crystal  symmetry  system  method  remark  result  measured
MoWTa₂N₄  #8  (010) surface, slab thickness = 7.6 Å  BLYP  -  calculated bandgap energy 0.0 eV  -
Ag3AsO4  P-43n  -  DFT (PBEsol)  doubtful  ΔH_f -0.6 eV/atom  formation enthalpy -634.3 kJ/mol (298 K)
AlGaInAs₃  #156  Si_Al defect, 25% Si-doped  DFT (r2SCAN)  -  a-axis length 4.130 Å; length of lattice vector c 10.04 Å; average distance from the impurity site to the 4 nearest atoms 2.449 Å; ΔV/V (per-atom volumes) 0.337 %  -
PdSeS  Pca21  neutral Pd vacancy, 24-atom cell  DFT (PBEsol)  -  average outward displacement of the defect's nearest neighbors 0.081 Å; maximum change in position of a host atom 0.263 Å  -
AgLi₂Sb  #63  (100) surface, slab thickness = 4.0 Å  PBE+D3(BJ)  -  IP 2.8 eV  -
GeSSe  #156  2D slab, thickness 1 layer  PBE+D3(BJ)  -  energy of cleavage 0.4 J/m²  -
Ta₂Si (ditantalum silicide)  #140  (101) surface, slab thickness = 7.9 Å  DFT (PBEsol)  -  work function 3.9 eV  -
FePtNi2  Pmmm  (110) surface, 8.4 Å film  DFT (PBEsol)  -  density of states within about 0.2 eV of the Fermi energy 1.083 states/eV per atom; spin polarisation near the Fermi level -61.40 %; largest local magnetic moment (spin contribution) 2.957 μB  -
PdNiGe₂  #31  (100) surface, slab thickness = 5.3 Å  PET-OMat-S (machine-learned potential)  -  γ_surf 1.0 J/m²  -
RbMgH3  Pm-3m  neutral Mg interstitial, 40-atom cell  PBE0@PBE  -  calculated max. energy gap near E_F 2.155 eV; calculated gap between the highest occupied and lowest unoccupied levels 1.840 eV  -
quartz (silica)  #154  (0001) surface, slab thickness = 5.5 Å  DFT (r2SCAN)  -  IP 8.6 eV  SiO2 (amorphous): ionisation energy 9.4 eV
PbO  P4/nmm  -  r2SCAN+rVV10  -  volume per atom 20 Å³/atom  volume 19.67 Å³/atom (182 K, diffraction)
ZnCd₂Te₃  #156  (112̄0) surface, slab thickness = 6.9 Å  HSE06@PBE  -  E_vac − E_CBM 3.6 eV  -
WPbS₄  #88  (001) surface, slab thickness = 15.5 Å  DFT (PBEsol)  -  γ_surf 0.1 J/m²  -
SrSiN2  P21/c  neutral Sr vacancy, 32-atom cell, from the pure elements  MACE-MPA-0 (machine-learned potential)  -  formation energy 4.3 eV  -
BaSi₂ (barium disilicide)  #191  (112̄0) surface, slab thickness = 16.4 Å  DFT (PBE)  doubtful: it includes the strain energy of another functional's geometry  γ_surf 0.3 J/m²  -